First-principles data

| formula | symmetry | theory | volume [Å^3/atom] | lab value |
|---|---|---|---|---|
| Ir$_2$Lu | Fd$\bar{3}$m, #227 | r2SCAN | 17 | volume = 17.25 Å³/atom (diffraction) |
| Sr3In2F12 | P4/mbm | r2SCAN | 13 | - |
| GaLa$_2$NSr | P4/mmm, #123 | r2SCAN+rVV10 | 26 | - |
| Br$_7$Fe$_2$Na$_2$ | P1, #1 | r2SCAN+U+rVV10 | 30 | - |
| Tl2CeDySe4 | P2/m | r2SCAN+rVV10 | 30 | - |
| As$_4$Cs$_2$SnZn$_3$ | C222, #21 | r2SCAN+rVV10 | 27 | - |
| Co$_2$ZnZr$_2$ | Immm, #71 | r2SCAN | 16 | - |
| AcCdKSe$_3$ | P2$_1$/m, #11 | r2SCAN+rVV10 | 34 | - |
| Ba$_4$OSb$_2$ | P2$_1$/m, #11 | r2SCAN+rVV10 | 38 | Ba4OSb2 (I4/mmm): volume = 33.55 Å³/atom (diffraction) |
| C$_7$H$_5$Cl$_2$NO | Cc, #9 | r2SCAN+rVV10 | 12 | volume = 12.56 Å³/atom (213 K, diffraction) |
| MoS$_8$Ta$_3$ | Cm, #8 | r2SCAN+rVV10 | 19 | - |
| Ta$_4$VW$_3$ | Pmmm, #47 | r2SCAN | 17 | - |
| Ta4MoSe9S | R3m | r2SCAN+rVV10 | 22 | - |
| Rb2NiAs2 | Cmcm | r2SCAN+rVV10 | 28 | - |
| SrTiPd2 | P4/mmm | r2SCAN | 20 | - |
| Be$_{13}$La | Fm$\bar{3}$c, #226 | r2SCAN | 10 | - |